DFT results

| Formula | Symmetry | System | observed | Method | Remark | Result |
|---|---|---|---|---|---|---|
| HfSiO4 | #109 | - | HfSiO4 (I41/amd): volume 10.73 Å³/atom (diffraction) | r²SCAN | - | cell volume per atom 10.1 Å³ per atom |
| PtCoNi6 | #123 | - | - | r²SCAN | - | mean density of states in a window of roughly ±0.2 eV centred on E_F 1.074 states/eV per atom; spin polarization P close to the Fermi level -71.52 %; largest on-site spin moment 2.106 μ_B |
| ScHf2TaO8 | #82 | - | - | GGA-PBE | - | harmonic mean of the directional hole effective masses 1.700 mₑ |
| Nb2WCN2 | Cm | - | - | GGA-PBE | - | mass density 10.46 g/cm3; mean distance to the closest neighbouring atom 2.206 Å; lattice parameter along the a axis 10.23 Å; cell parameter along the b axis 5.738 Å; c-axis length 5.113 Å; lattice parameter β (conventional cell) 120.0 ° |
| ordered Sn0.5Si1.5GeC | #38 | - | - | MACE-MPA-0 (machine-learned potential) | doubtful: it relaxed to a cell whose proportions differ from the given one's by over 8% | cell volume per atom 16.7 Å³ per atom |
| β-GaSe | P63/mmc | - | volume 24.13 Å³/atom (diffraction) | PBE+D3(BJ) | - | cell volume per atom 24.5 Å³ per atom |
| Fe7Co | Cmmm | - | - | LDA | - | magnetization M 2.11 μB per atom |
| Be | #194 | - | shear modulus 147 GPa (isotropic), Young's modulus 290 GPa (hcp, 298 K), C11 298.2 GPa (hexagonal), C12 26.7 GPa (hcp, single crystal), C13 14 GPa (single crystal, 300 K), C33 336 GPa (hcp, single crystal, 298 K) | PET-OMat-S (machine-learned potential) | - | G_VRH 127.0 GPa; Hill Young's modulus E_H 281.8 GPa; C11 270.1 GPa; C12 66.05 GPa; C13 18.92 GPa; C33 334.0 GPa |
| GeCoSi | #216 | - | - | SevenNet-0 (machine-learned potential) | - | minimum optical phonon frequency ω_min at the Γ point (imaginary modes negative) 193.4 cm⁻¹ |
| SrV2Rh2 | #70 | - | - | GGA-PBE | - | formation energy per atom 0.01 eV per atom |
| RhAuCd4 | #97 | - | - | GGA-PBEsol | - | mass density 10.54 g/cm3; mean distance to the closest neighbouring atom 2.778 Å; lattice parameter along the a axis 6.478 Å; c-axis length 5.630 Å; mean distance between the cadmium site and the 15 closest atoms 3.236 Å |
| ordered Hf0.25Zr0.75O2 | #115 | +1.6% biaxial strain in the (001) plane | - | GGA-PBE | doubtful | harmonic mean of the directional hole effective masses 1.428 mₑ |